{"formula": "V5Al", "sg": "#123", "xc": "r2SCAN meta-GGA", "calculated bandgap [eV]": 0.00}
{"formula": "BaPt3Ag2", "sg": "#191", "xc": "rev-vdW-DF2", "calculated bandgap [eV]": 0.00}
{"formula": "CoNiSi2", "sg": "#31", "xc": "HSE06 hybrid DFT", "calculated bandgap [eV]": 0.00}
{"formula": "PdSe2Br6", "sg": "P-1", "xc": "GW (G0W0 from r²SCAN)", "calculated bandgap [eV]": 2.45}
{"formula": "RbKCdO2", "sg": "#107", "xc": "B3PW91", "calculated bandgap [eV]": 3.41}
{"formula": "Ta3TiMo2", "sg": "P4/mmm", "xc": "DFT (PBEsol)", "calculated bandgap [eV]": 0.00}
{"formula": "Nb2TaTiSi2", "sg": "Immm", "xc": "r2SCAN meta-GGA", "calculated bandgap [eV]": 0.00}
{"formula": "CuPS3", "sg": "#136", "case": "+3.6% strain along [001], no Poisson relaxation", "xc": "DD-r²SCANH", "calculated bandgap [eV]": 2.42, "expt.": "unstrained CuPS3 (P42/mnm): band gap 2.2 eV (298 K, UV-vis diffuse reflectance)"}
{"formula": "AuSnAs", "sg": "C2", "xc": "B1WC", "calculated bandgap [eV]": 0.51}
{"formula": "Pd2AuSn2", "sg": "#164", "xc": "BEEF-vdW", "calculated bandgap [eV]": 0.00}
{"formula": "TaRh2Al3", "sg": "P4mm", "xc": "HSE06 hybrid DFT", "calculated bandgap [eV]": 0.00}
{"formula": "AuS2Cl", "sg": "#20", "xc": "DSH", "calculated bandgap [eV]": 2.02}
{"formula": "rhodium", "sg": "#166", "xc": "DFT-LDA", "calculated bandgap [eV]": 0.00, "expt.": "Rh (Fm-3m): band gap 0 eV (a metal, no gap)"}
{"formula": "PdSeO4", "sg": "C2/c", "xc": "DD-RSH-CAM", "calculated bandgap [eV]": 5.55}
{"formula": "Zr2TaNb5O12", "sg": "#1", "xc": "r2SCAN meta-GGA", "calculated bandgap [eV]": 1.19}
{"formula": "WC-type ZrSe", "xc": "AM05", "calculated bandgap [eV]": 0.00}
{"formula": "BeCu2GeS4", "sg": "I-42m", "case": "on the lattice of BeCu2SiS4", "xc": "HSE06 hybrid DFT", "calculated bandgap [eV]": 1.78}
{"formula": "Ga3Al2N4P", "sg": "#160", "case": "(10-10) in-plane biaxial strain of +1%, no out-of-plane cell relaxation", "xc": "v2-sregTM", "calculated bandgap [eV]": 0.00}
{"formula": "BaBO3", "sg": "#1", "case": "pressurized to 1.5 GPa", "xc": "HSE06 hybrid DFT", "calculated bandgap [eV]": 5.33}
{"formula": "BaSrW2O8", "sg": "I-4", "xc": "sX-LDA", "calculated bandgap [eV]": 5.94}
{"formula": "ZrNbN2", "sg": "Pmmn", "xc": "MN15-L", "calculated bandgap [eV]": 0.00}
{"formula": "MgO", "sg": "R-3m", "xc": "GW (G0W0 from r²SCAN)", "calculated bandgap [eV]": 6.77, "expt.": "MgO (rock salt, Fm-3m): band gap 7.83 eV"}
{"formula": "GeSiC", "sg": "Imm2", "xc": "r2SCAN meta-GGA", "calculated bandgap [eV]": 0.00}
{"formula": "lithium thiophosphate", "sg": "#217", "xc": "r2SCAN meta-GGA", "calculated bandgap [eV]": 2.19}